crystal	space group	case	functional	average volume per atom [Å³ per atom]	measured
F4LaLi	P4/mmm, #123	-	PET-MAD-S 1.6 (machine-learned potential)	14.0	-
ordered Cd0.625Hg0.375S	P3m1, #156	biaxially strained by -1.6% in the (11-20) plane	Stillinger-Weber (force field)	24.4	-
PdPtSi2	P4mm	-0.5% uniaxial strain along [100]	HSE06	14.2	-
MoSSe3Ta	P-3m1, #164	under an applied pressure of 8 GPa	rVV10	19.1	-
AuCoIn4Sr2	Amm2, #38	-	r2SCAN	24.8	-
ordered SnS0.6Se0.4	Immm, #71	-	PBEsol	24.7	-
O2Sn	Ama2, #40	-	r2SCAN	22.7	O2Sn (P42/mnm): volume 11.97 Å³/atom (diffraction)
AsPTa	P2/c, #13	-1.6% [010] uniaxial strain	r²SCAN-L	17.0	-
brownmillerite Sr2In2O5	Ima2	-	PBEsol	15.4	volume 15.46 Å³/atom (diffraction)
Sc8SnP6	R-3	at 1.5 GPa	PBEsol	20.3	-
hexagonal TeZn	P63mc, #186	-1% [11-20] uniaxial strain	Stillinger-Weber (force field)	28.3	unstrained TeZn (P63mc): volume 27.59 Å³/atom (diffraction)
rhombohedral S	-	biaxially strained by +0.75% in the (0001) plane	HSE06+D3	26.3	unstrained S (R-3): volume 24.10 Å³/atom (diffraction)
ordered OsAl1.5Ga0.5	C2, #5	-	AM05	13.8	-
Sr2In2Se5	Ima2	-	PET-OMAD-S (machine-learned potential)	29.0	-
cotunnite HfO2	-	+2% [010] uniaxial strain	PET-MAD-S 1.6 (machine-learned potential)	10.0	unstrained HfO2 (P21/c): volume 11.53 Å³/atom (diffraction)
Al4Co5	I4/mmm, #139	-	PBEsol	11.8	-
AuGe4Rb3	Pmmn, #59	-	PET-OMat-S+D3(BJ) (machine-learned potential)	32.0	volume 32.68 Å³/atom (diffraction)
AlBa2OSr	P4/mmm, #123	-	PBEsol	29.7	-
wurtzite-derived Mg2N3P	-	+2.4% [010] uniaxial strain	HSE06	10.8	unstrained Mg2N3P (Cmc21): volume 10.87 Å³/atom (diffraction)
C54 TiGe2	Fddd	-	HSE06	15.7	volume 15.97 Å³/atom (diffraction)
Ti3Ru4Ni2Al3	P-3m1	P-3m1 order with 67% unlike pairs	PET-OMat-S (machine-learned potential)	13.6	-
La3Sn2Zn4	C2/m, #12	-	PET-OMat-S (machine-learned potential)	25.5	-
ordered Hf0.5Ti0.5Zr2Sn2	P4/m, #83	-	PBEsol	21.6	-
ordered Sn0.5Ge0.5Se0.5Te0.5	Pmmm, #47	under an applied pressure of 1 GPa	PBEsol	25.9	-